Simulation summary

cubic CsGeBr3 (Pm-3m)
functional: GGA-PBEsol
remark: without LO-TO splitting
highest optical phonon frequency at Γ: 82 cm^-1
experiment: CsGeBr3 (R3m): highest zone-centre phonon = 160 cm⁻¹ (powder, unpolarised Raman)

GeSiO₄ (P321), +1% (0001) biaxial strain
functional: GGA-PBEsol
remark: doubtful
harmonic mean of the directional hole effective masses: 2.149 m₀

ScZnInO4 (R3m), +4.5% shear strain between [0001] and [11-20]
functional: MACE-MPA-0 (machine-learned potential)
strain-induced change in total energy: 4.008 meV per atom
shear stress σ_s: 2.182 GPa

MgZnO₂ (P4/mmm), -2.25% (100) biaxial strain
functional: GGA-PBE
remark: without LO-TO splitting
highest optical phonon frequency at Γ: 528 cm^-1